Within r2SCAN+SOC, tetragonal Ge2 Hf2 Ti1 (space group P4/mbm, no. 127) is found to have a computed energy gap of 0.00 eV. The (110) surface of Ag4CuAl3 (space group P2/m) (7.4 Å film) was studied in r2SCAN+D4+SOC, where its computed energy gap equals 0.00 eV. Within hybrid DFT (HSE06), the (0 0 1) surface plane of tetragonal O6 Ta1 Ti2 (space group P42/mnm, no. 136) (film thickness 8.9 Å) is found to have a computed energy gap of 1.54 eV. Within hybrid DFT (HSE06), the (1 0 0) surface plane of tetragonal Al2 Sc1 Si1 (space group I-4m2, no. 119) (film thickness 9.7 Å) is found to have a computed energy gap of 0.00 eV. Within HSE12, hexagonal As2 La2 Rh1 (space group P63/mmc, no. 194) is found to have a computed energy gap of 0.00 eV. The (11-20) surface of Co4ZnGa3 (space group R-3m) (6.0 Å film) was studied in HISS, where its computed energy gap equals 0.00 eV. triclinic ordered Mg0.5Zn0.5Te0.375Se0.625 (space group P1, no. 1) was studied in MN12-SX, where its computed energy gap equals 2.57 eV. The (11-20) surface plane of rhombohedral ordered MgS0.5Te0.5 (space group R3m, no. 160) (film thickness 8.5 Å) was studied in HISS+SOC, where its computed energy gap equals 3.45 eV. Within HISS+SOC, the (11-20) surface of WB2 (space group R-3m) (11.7 Å film) is found to have a computed energy gap of 0.00 eV. In the lab, bulk WB2 (P63/mmc) shows a band gap of 0 eV (metallic, no gap). Within hybrid DFT (HSE06), the (0 0 1) surface plane of orthorhombic ordered Sn0.5Ge0.5O2 (space group Pmmm, no. 47) (film thickness 9.8 Å) is found to have a computed energy gap of 2.61 eV. Within HISS, the (1 0 0) surface plane of tetragonal Mg2 N2 Zn1 (space group I4/mmm, no. 139) (film thickness 9.4 Å) is found to have a computed energy gap of 0.00 eV. Within HSE12s, the (1 1 0) surface plane of tetragonal N1 Nb1 Zr1 (space group P4/nmm, no. 129) (film thickness 9.3 Å) is found to have a computed energy gap of 0.00 eV.